Simulation summary

r²SCAN run on rock-salt niobium(IV) carbide (space group Fm3̄m) finished: electronic density of states near the Fermi level (within about 0.2 eV) = 0.351 states/eV per atom, mean Fermi speed = 8.440 10⁵ m/s
GGA-PBEsol run on ordered Ta₀.₅Nb₀.₅N (space group P3m1), in the TaWN₂ lattice finished: electronic density of states near the Fermi level (within about 0.2 eV) = 0.222 states/eV per atom, mean Fermi speed = 2.607 10⁵ m/s
LDA run on ZrSi₅N₈ (space group I4̄), (001) biaxial strain, ε = -0.75% finished: volume per atom = 10.3 Å3/atom
rVV10 run on WSnS₂Se₂ (space group P3m1) finished: wavenumber of the lowest-lying optical phonon at the Brillouin zone centre (negative if imaginary) = 24.91 cm⁻¹
GGA-PBEsol run on ZrPdNi2Si4 (space group Pm) finished: shortest Zr–neighbor distance in the first coordination shell = 2.660 Å, distance from Zr to its farthest first-shell neighbor = 3.314 Å
LDA run on boron subphosphide (space group R3̄m), under an applied pressure of 6 GPa (remark: without LO-TO splitting) finished: highest-frequency Γ mode without LO–TO splitting = 1105 cm⁻¹
LDA run on arsenolite (diarsenic trioxide) (space group Fd3̄m) (remark: without LO-TO splitting) finished: highest-frequency Γ mode without LO–TO splitting = 712 cm⁻¹ [experiment: As2O3 (P21/c): highest zone-centre phonon = 814 cm⁻¹ (Raman)]
rigid-ion Morse (force field) run on SnTiBa₂O₆ (space group P4/mmm), +2% uniaxial strain parallel to [100] finished: E_strained − E_unstrained = 3.930 meV/atom, uniaxial stress σ (positive in tension) = 4.624 GPa
GGA-PBEsol run on ZnB₄Sn (space group Pmmm) finished: electronic density of states near the Fermi level (within about 0.2 eV) = 0.224 states/eV per atom
RPBE run on vacancy-ordered double perovskite rubidium hexabromostannate, (110) biaxial strain, ε = +1% finished: calculated smallest direct gap = 1.491 eV
GGA-PBE run on NiHfSi (space group F4̄3m), (001) biaxial strain, ε = -2.25% (remark: without LO-TO splitting) finished: highest-frequency Γ mode without LO–TO splitting = 326 cm⁻¹
rev-vdW-DF2 run on PdPt₃GeSi₃ (space group Pm), under biaxial strain of +1% in the (010) plane, other dimensions fixed finished: electronic density of states near the Fermi level (within about 0.2 eV) = 0.263 states/eV per atom, E_strained − E_unstrained = 3.324 meV/atom, average of the two in-plane principal stresses (tension taken as positive) = 3.267 GPa
BLYP run on Li3Ag (space group Fm-3m), +0.8% biaxial strain in the (001) plane finished: wavenumber of the lowest-lying optical phonon at the Brillouin zone centre (negative if imaginary) = 141.2 cm⁻¹
r²SCAN run on TlAgTeO₃ (space group Iba2), +3.38% shear, axes [100] and [010] finished: calculated smallest direct gap = 2.394 eV
GGA-PBE run on NiPtRu₂Ge₄ (space group Pm), (001) biaxial strain, ε = +0.8% finished: distance from Ge to its farthest first-shell neighbor = 2.922 Å, out-of-plane strain normal to (001) = -0.780 %
LDA run on Pb4SSeTe2 (space group C2/m) (remark: doubtful: it includes the strain energy of another functional's geometry) finished: E_form = -0.41 eV/atom